{"formula": "Li₂GaAlO₄", "sg": "C2/m", "case": "-1% biaxial strain in the (001) plane", "xc": "PBE+D3", "average volume per atom [Å³ per atom]": 8}
{"formula": "CoCuSi₂", "sg": "Pmc2₁", "case": "+1.5% biaxial strain in the (001) plane", "xc": "PET-OMAD-S (machine-learned potential)", "average volume per atom [Å³ per atom]": 12}
{"formula": "B3 zinc monoxide", "xc": "vdW-DF-C09", "VRH shear modulus G [GPa]": 23.46, "polycrystalline Young's modulus (Hill) [GPa]": 66.87, "c12 [GPa]": 144.9, "c44 [GPa]": 50.88, "ν (Hill average)": 0.425, "measured": "ZnO (P63mc): shear modulus 47 GPa, Poisson's ratio 0.345 (isotropic average of measured elastic constants); ZnO (hexagonal, P63mc): Young's modulus 122 GPa (293 K, polycrystal average from single-crystal data)"}
{"formula": "FeGa", "sg": "Pm3̄m", "case": "on the lattice of RuGa", "xc": "PBEsol", "computed electronic band gap [eV]": 0.0}
{"formula": "CdHgZn₂S₄", "sg": "P1", "case": "P1 order with 54% unlike pairs", "xc": "PET-OMat-S (machine-learned potential)", "formation energy [eV atom⁻¹]": -0.6}
{"formula": "calcite-type GaBO3", "sg": "R-3c", "xc": "PBEsol", "remark": "without LO-TO splitting", "top zone-centre optical mode [cm^-1]": 1232}
{"formula": "NbPbS2", "sg": "P63/mmc", "xc": "r2SCAN", "average DOS within approximately ±0.2 eV of the Fermi level [states/eV per atom]": 0.323}
{"formula": "ScSbSeTe₂", "case": "2D slab, +1% biaxial strain in its plane", "xc": "PBEsol", "remark": "doubtful", "ionization energy [eV]": 5.1}
{"formula": "Ga", "sg": "Fmmm", "xc": "LDA", "computed electronic band gap [eV]": 0.0, "measured": "Ga (phase not stated): band gap 0 eV (a metal, no gap)"}
{"formula": "aluminium thiophosphate", "sg": "I222", "xc": "rev-vdW-DF2", "lowest optical phonon frequency at Γ (imaginary shown as negative) [cm^-1]": 77.57}
{"formula": "Ag₃Sn", "sg": "Pm3̄m", "xc": "PBE", "formation energy [eV atom⁻¹]": 0.0, "measured": "Ag3Sn (Pmmn): formation enthalpy -18.8 kJ/mol (extrapolated from measurements at 327 to 427 K, at 298 K, by electromotive force measurements)"}
{"formula": "thallium monoselenide", "sg": "F4̄3m", "xc": "PBE", "formation energy [eV atom⁻¹]": -0.2, "measured": "TlSe (I4/mcm): formation enthalpy -61.3 kJ/mol (298 K)"}
{"formula": "Sn₄S₂SeTe", "case": "2D slab", "xc": "PBEsol", "ionization energy [eV]": 4.2}
{"formula": "InAlN₂", "sg": "P3m1", "case": "-3% uniaxial strain along [0001]", "xc": "PBE0@PBE", "computed electronic band gap [eV]": 2.9, "measured": "Al0.5In0.5N (alloy, wurtzite, P63mc): optical gap 2.56 eV (film, sputtered on sapphire, degenerate n-type 10^20-10^21 cm-3, Burstein-Moss shifted)"}
{"formula": "lanthanum manganese oxide", "sg": "R3̄", "xc": "PBEsol", "remark": "not the ground state; doubtful", "average DOS within approximately ±0.2 eV of the Fermi level [states/eV per atom]": 0.314, "spin polarisation near the Fermi level [%]": 87.81}
{"formula": "LaZnSbSe", "sg": "P4/nmm", "xc": "PBE", "K0 [GPa]": 36}
{"formula": "In₃Li₅O₄", "sg": "Pm", "xc": "PBEsol", "average volume per atom [Å³ per atom]": 14}
{"formula": "NbSSe", "sg": "P3m1", "xc": "r2SCAN", "remark": "doubtful", "average DOS within approximately ±0.4 eV of the Fermi level [states/eV per atom]": 0.671}
{"formula": "Al₄P₃N", "sg": "P4̄3m", "xc": "PET-OMAD-S (machine-learned potential)", "K0 [GPa]": 101}
{"formula": "Pb₂HfTiO₆", "sg": "P4mm", "xc": "r²SCAN+rVV10", "computed electronic band gap [eV]": 2.8}
{"formula": "GeSi₂N₄", "sg": "Pm", "xc": "GFN1-xTB (tight binding)", "harmonic mean of the directional hole effective masses [m_e]": 1.983}
{"formula": "Sc₂Ge₂Te₅", "sg": "P3̄m1", "xc": "rVV10", "computed direct band gap [eV]": 0.847}
{"formula": "V₃Ti₃Al₂C₄", "sg": "P3m1", "case": "+0.75% shear strain between [0001] and [1-100]", "xc": "PBE", "average DOS within approximately ±0.4 eV of the Fermi level [states/eV per atom]": 0.445, "strain energy per atom [meV per atom]": 0.291, "shear stress σs [GPa]": 1.052}
{"formula": "magnesium germanium nitride", "sg": "P2₁/c", "case": "+2% biaxial strain in the (010) plane", "xc": "PBE", "remark": "doubtful", "harmonic mean of the directional hole effective masses [m_e]": 0.940}